1. Ga2AlP2As(100) (space group I-4m2), 7.8 Å film: r²SCAN calculated E_gap 1.4 eV
2. Al5AsP4 (space group Cm): PBE0 calculated E_gap 2.7 eV
3. CdHgSeTe (space group R3m): HSE06 calculated E_gap 0.2 eV
4. Sn3Ge6Se2S4Te3 (space group Cm): HSE06 calculated E_gap 0.7 eV
5. B1 MgO: GW (G₀W₀@PBEsol) calculated E_gap 6.9 eV [observed: band gap = 8.0 eV (NaCl type)]
6. Ca3NAs (space group Pnma): HSE06 calculated E_gap 1.7 eV
7. α-SnS (space group Pnma): HSE06 calculated E_gap 1.4 eV [observed: band gap = 1.15 eV (orthorhombic layered, 80 K, optical absorption)]
8. Ga2PAs (space group C2/m): GGA-PBEsol calculated E_gap 0.3 eV [observed: Ga2PAs (alloy, F-43m): band gap = 2.0 eV (300 K)]
9. InAl2Sb3(100) (space group Imm2), 6.7 Å film: r²SCAN calculated E_gap 0.4 eV
10. L12 PtNi3: LDA calculated E_gap 0.0 eV
11. GaAl2As3 (space group P3m1), (11-20) surface, 10.1 Å film: PBE0@PBE calculated E_gap 2.1 eV
12. CoNiAl2(001) (space group P2_1), 13.7 Å film: r²SCAN calculated E_gap 0.0 eV
13. Sb2Te3 (space group Pnma): LDA calculated E_gap 0.3 eV [observed: Sb2Te3 (rhombohedral tetradymite-type, R-3m): band gap = 0.26 eV (4.2 K, tunnelling spectroscopy)]
14. LaO (space group Fm-3m), (110) surface, 9.0 Å film: GGA-PBEsol calculated E_gap 0.0 eV [observed: bulk LaO (NaCl type, Fm-3m): band gap = 0 eV (metallic, no gap)]
15. 2H-ZnSe(10-10), 3.5 Å film: HSE06@PBE calculated E_gap 3.3 eV [observed: bulk ZnSe (wurtzite, P63mc): band gap = 2.8 eV (0 K, direct)]
16. BiVO4(100) (space group P4/nbm), 5.6 Å film: GGA-PBEsol calculated E_gap 2.4 eV